DFT results

compound	symmetry	measured	theory	remark	result
orthorhombic stannic pyrophosphate	P2_12_12_1	-	a calculation of effective masses (r²SCAN on HSE06's structure, without spin-orbit coupling)	-	magnitude of the exchange splitting of the conduction band edge 0.00 eV; interband spacing to the next-higher band at the electron band edge 1.51 eV; minimum VB1–VB2 splitting over states near the VBM 0.00 eV; smallest principal effective mass of holes 3.93 mₑ; mh* along the heaviest direction 7.94 mₑ; depth of the highest opposite-spin valence state below the valence band maximum 0.00 eV
tetragonal ReV11Si4	P-4m2	-	DFT (r2SCAN)	-	rigidity modulus 98 GPa; Young's modulus (Y) 255 GPa
rhombohedral Al10MgO16	R3m	-	DFT (r2SCAN)	-	κL along a at 300 K (BTE, r2SCAN) 26.04 W/m·K; lattice thermal conductivity along the b axis at 300 K (BTE, r2SCAN) 26.04 W/m·K; c-axis phonon thermal conductivity κph at T = 300 K (Boltzmann transport equation, r²SCAN meta-GGA) 25.18 W/m·K; MFP below which phonons contribute 50% of κ_lat at 300 K (r²SCAN, BTE) 99.9 nm; isotope-pure κph at T = 300 K, averaged over directions (BTE, r2SCAN) 25.82 W/m·K; Γ_4ph/Γ_total of heat-carrying phonons at 300 K (r2SCAN, BTE) 2.2 %
orthorhombic MoNbLiO6	Pbcn	-	r²SCANh	-	calculated Eg 3.97 eV
TeO2	P212121	-	r²SCAN+rVV10	-	net magnetization 0.00 μB/atom
rhombohedral Pa7LaO19	R3m	-	HSEsol	-	calculated Eg 3.55 eV
AgPdO3	Cmmm	-	DFT (r2SCAN)	the magnetic order is undecided	largest atomic magnetic moment 0.20 μ_B; magnetization 0.06 T; absolute DOS spin polarization at EF 18 %; FM stabilisation energy against the most favourable competing order 1.4 meV per magnetic atom
W3Se2S4	P-3m1	-	r²SCAN+D4	-	bulk modulus B0 55 GPa
beta-gallium monoselenide	P6_3/mmc	-	DFT (r2SCAN)	-	calculated Kane energy parameter of the lowest vertical band-to-band transition 2.98 eV
cubic FeEu2H6	Fm-3m	-	hybrid DFT (HSE06)	-	calculated Eg 2.17 eV
monoclinic MoNa4O5	P2_1/c	MoNa4O5 (P-1): volume = 12.72 Å³/atom (diffraction)	DFT (r2SCAN)	-	average volume per atom 11.8 A^3/atom
Al4Si3O12	I-42d	-	DFT (r2SCAN)	-	theoretical density 3.59 g/cm³; energy above the convex hull of competing phases 20 meV per atom; energy of cohesion 6.45 eV/atom
trigonal TaSi2P4	P-3m1	-	r²SCAN+D4	-	bulk modulus B0 54 GPa
Ag2CdGa12Te20	R3	-	hybrid DFT (HSE06)	-	calculated Eg 1.59 eV
orthorhombic SnPt2Zn2O8	Pnnm	-	DFT (r2SCAN)	-	formation enthalpy -1.15 eV/atom
cubic Tl3AsS3	P2_13	-	r²SCAN+rVV10	-	rigidity modulus 10 GPa; Young's modulus (Y) 26 GPa